## La3YAl4O12 (Im-3m)
GGA-PBEsol results
density: 6.332 g/cm³
mean distance to the nearest neighbour: 2.030 Å
lattice constant a: 7.504 Å
mean distance from La to its 12 nearest neighbours: 2.661 Å
mean distance from Y to its 12 nearest neighbours: 2.628 Å

## rhombohedral ordered Cd0.75Zn0.25Te0.25Se0.75 (R3m)
GGA-PBE results
density: 5.361 g/cm³
mean distance to the nearest neighbour: 2.601 Å
lattice constant a: 8.741 Å
lattice constant c: 10.77 Å
mean distance from Te to its 4 nearest neighbours: 2.777 Å
mean distance from Se to its 4 nearest neighbours: 2.654 Å

## AgSe3 (Im-3m)
r²SCAN results
density: 6.759 g/cm³
mean distance to the nearest neighbour: 2.767 Å
lattice constant a: 5.533 Å
mean distance from Se to its 6 nearest neighbours: 2.767 Å

## orthorhombic TiNi5BSi2 (Amm2)
GGA-PBEsol results
density: 7.090 g/cm³
mean distance to the nearest neighbour: 2.202 Å
lattice constant a: 2.645 Å
lattice constant b: 11.34 Å
lattice constant c: 6.374 Å
mean distance from Ti to its 2 nearest neighbours: 2.268 Å

## monoclinic ordered Y2In2Al0.5Ga0.5N5 (P2/m)
GGA-PBEsol results
density: 6.986 g/cm³
mean distance to the nearest neighbour: 2.296 Å
lattice constant a: 5.746 Å
lattice constant b: 3.319 Å
lattice constant c: 13.25 Å
β of the conventional cell: 98.27 °

## hexagonal ordered AgAl0.75In0.25 (P-6m2)
GGA-PBE results
density: 7.222 g/cm³
mean distance to the nearest neighbour: 2.833 Å
lattice constant a: 6.111 Å
lattice constant c: 4.459 Å
mean distance from Al to its 12 nearest neighbours: 2.941 Å
mean distance from In to its 12 nearest neighbours: 2.977 Å

## orthorhombic K2WBr3Cl3 (Fmm2)
r²SCAN results
density: 3.914 g/cm³
mean distance to the nearest neighbour: 2.676 Å
lattice constant a: 9.714 Å
lattice constant b: 10.39 Å
lattice constant c: 10.22 Å
mean distance from Cl to its nearest neighbour: 2.359 Å

## monoclinic ordered Nb0.5Ta0.5VO4 (Pm)
GGA-PBE results
density: 6.156 g/cm³
mean distance to the nearest neighbour: 1.930 Å
lattice constant a: 4.726 Å
lattice constant b: 3.035 Å
lattice constant c: 9.473 Å
β of the conventional cell: 90.47 °

## monoclinic Bi2ScSbS3Te3 (Cm)
PBE+D3(BJ) results
density: 6.325 g/cm³
mean distance to the nearest neighbour: 2.756 Å
lattice constant a: 19.80 Å
lattice constant b: 4.045 Å
lattice constant c: 7.058 Å
β of the conventional cell: 98.91 °

## monoclinic BiSb3STeSe4 (Cm)
PBE+D3(BJ) results
density: 6.349 g/cm³
mean distance to the nearest neighbour: 2.681 Å
lattice constant a: 14.46 Å
lattice constant b: 4.008 Å
lattice constant c: 9.514 Å
β of the conventional cell: 95.03 °

## monoclinic ordered PtGe0.25Si0.75 (Pm)
GGA-PBE results
density: 12.34 g/cm³
mean distance to the nearest neighbour: 2.445 Å
lattice constant a: 5.711 Å
lattice constant b: 3.660 Å
lattice constant c: 6.034 Å
β of the conventional cell: 90.21 °

## cubic ordered CdTe0.75S0.25 (P-43m)
GGA-PBEsol results
density: 5.669 g/cm³
mean distance to the nearest neighbour: 2.659 Å
lattice constant a: 6.327 Å
mean distance from Te to its 4 nearest neighbours: 2.798 Å
mean distance from S to its 4 nearest neighbours: 2.576 Å

## rhombohedral ordered Na0.25Li0.75TaO3 (R32)
r²SCAN results
density: 7.297 g/cm³
mean distance to the nearest neighbour: 1.999 Å
lattice constant a: 5.260 Å
lattice constant c: 27.34 Å
mean distance from Li to its 3 nearest neighbours: 2.041 Å
mean distance from Na to its 3 nearest neighbours: 2.224 Å

## tetragonal ordered Sn0.25Si0.25Ge0.5 (P-4m2)
LDA results
density: 5.042 g/cm³
mean distance to the nearest neighbour: 2.463 Å
mean distance from Si to its 4 nearest neighbours: 2.424 Å
mean distance from Sn to its 4 nearest neighbours: 2.580 Å

## tetragonal ordered SrHf0.25Zr0.75O3 (P4/m)
GGA-PBEsol results
density: 6.042 g/cm³
mean distance to the nearest neighbour: 2.179 Å
lattice constant a: 5.735 Å
lattice constant c: 8.311 Å
mean distance from Hf to its 6 nearest neighbours: 2.068 Å
mean distance from Zr to its 6 nearest neighbours: 2.085 Å

## monoclinic ordered Ba0.5Sr0.5TeO3 (Pm)
GGA-PBEsol results
density: 5.579 g/cm³
mean distance to the nearest neighbour: 2.043 Å
lattice constant b: 5.878 Å
lattice constant c: 6.924 Å
β of the conventional cell: 106.1 °
mean distance from Ba to its 7 nearest neighbours: 2.753 Å

## tetragonal NaNbO3 (P4/mbm)
GGA-PBEsol results
density: 4.612 g/cm³
mean distance to the nearest neighbour: 2.079 Å
lattice constant a: 5.468 Å
lattice constant c: 3.947 Å
mean distance from Nb to its 6 nearest neighbours: 1.974 Å
measured: a = 5.564, c = 3.943 Å (phase II, tetragonal, 873 K); NaNbO3 (orthorhombic, Pbcm): density 4.55 g/cm³

## hexagonal Pd2Ge (P-62m)
GGA-PBE results
density: 10.25 g/cm³
mean distance to the nearest neighbour: 2.561 Å
lattice constant a: 6.801 Å
lattice constant c: 3.464 Å
mean distance from Ge to its 9 nearest neighbours: 2.624 Å
measured: density 10.69 g/cm³ (Fe2P type, X-ray density), a = 6.673, c = 3.386 Å (Fe2P type)

## monoclinic ordered Sn0.75Ge0.25C (Pm)
GGA-PBE results
density: 6.226 g/cm³
mean distance to the nearest neighbour: 1.859 Å
lattice constant a: 6.063 Å
lattice constant b: 3.494 Å
lattice constant c: 6.339 Å
β of the conventional cell: 108.7 °

## InAlO3 (Cm)
GGA-PBE results
density: 5.439 g/cm³
mean distance to the nearest neighbour: 1.912 Å
lattice constant a: 12.30 Å
lattice constant b: 3.179 Å
lattice constant c: 5.968 Å
β of the conventional cell: 96.86 °

## rhombohedral La2LiAg3 (R-3m)
GGA-PBEsol results
density: 7.684 g/cm³
mean distance to the nearest neighbour: 2.925 Å
lattice constant a: 5.861 Å
lattice constant c: 13.26 Å
mean distance from Ag to its 6 nearest neighbours: 2.881 Å
mean distance from Li to its 6 nearest neighbours: 2.783 Å

## triclinic ordered Mg0.25Cd0.5Zn0.25Te0.75Se0.25 (P1)
GGA-PBEsol results
density: 5.263 g/cm³
mean distance to the nearest neighbour: 2.591 Å
lattice constant a: 6.258 Å
lattice constant b: 6.259 Å
lattice constant c: 7.634 Å
mean distance from Te to its 4 nearest neighbours: 2.754 Å

## tetragonal SrCaScVO6 (I-4)
GGA-PBE results
density: 4.397 g/cm³
mean distance to the nearest neighbour: 2.037 Å
lattice constant a: 5.505 Å
lattice constant c: 7.965 Å
mean distance from Sr to its 12 nearest neighbours: 2.790 Å
mean distance from Ca to its 12 nearest neighbours: 2.782 Å

## monoclinic ordered P2Se0.5S2.5 (Cm)
PBE+D3(BJ) results
density: 3.158 g/cm³
mean distance to the nearest neighbour: 2.235 Å
lattice constant a: 12.69 Å
lattice constant b: 3.417 Å
lattice constant c: 8.819 Å
β of the conventional cell: 92.24 °

## NaLiVBiO6 (R3)
GGA-PBEsol results
density: 5.392 g/cm³
mean distance to the nearest neighbour: 1.950 Å
lattice constant a: 5.281 Å
lattice constant c: 14.76 Å
mean distance from Li to its 3 nearest neighbours: 2.021 Å
mean distance from Na to its 3 nearest neighbours: 2.340 Å

## cubic ordered Zn0.75Cd0.25Se (P-43m)
r²SCAN results
density: 5.360 g/cm³
mean distance to the nearest neighbour: 2.487 Å
lattice constant a: 5.784 Å
mean distance from Se to its 4 nearest neighbours: 2.506 Å

## Zr4As5P3 (Pm)
GGA-PBEsol results
density: 6.494 g/cm³
mean distance to the nearest neighbour: 2.656 Å
lattice constant a: 6.649 Å
lattice constant b: 3.600 Å
lattice constant c: 8.893 Å
β of the conventional cell: 90.08 °

## ZrRuV (P-62m)
GGA-PBE results
density: 7.966 g/cm³
mean distance to the nearest neighbour: 2.607 Å
lattice constant a: 6.431 Å
lattice constant c: 4.247 Å
mean distance from V to its 9 nearest neighbours: 2.720 Å

## monoclinic Y3In3AlGaN8 (Cm)
LDA results
density: 7.058 g/cm³
mean distance to the nearest neighbour: 2.225 Å
lattice constant a: 21.06 Å
lattice constant b: 3.256 Å
lattice constant c: 5.652 Å
β of the conventional cell: 95.33 °

## triclinic Ca4Zr4S7O5 (P1)
GGA-PBE results
density: 3.467 g/cm³
mean distance to the nearest neighbour: 2.227 Å
lattice constant a: 6.198 Å
lattice constant b: 6.928 Å
lattice constant c: 9.260 Å
mean distance from O to its 3 nearest neighbours: 2.215 Å

## SrAu2O4 (I41/a)
GGA-PBE results
density: 8.888 g/cm³
mean distance to the nearest neighbour: 2.115 Å
lattice constant a: 6.300 Å
lattice constant c: 10.27 Å
mean distance from Sr to its 8 nearest neighbours: 2.655 Å
measured: a = 6.183, c = 10.17 Å (powder X-ray diffraction)

## Al6P2Sb3As (Cm)
r²SCAN results
density: 3.666 g/cm³
mean distance to the nearest neighbour: 2.462 Å
lattice constant a: 17.96 Å
lattice constant b: 4.140 Å
lattice constant c: 8.312 Å
β of the conventional cell: 103.3 °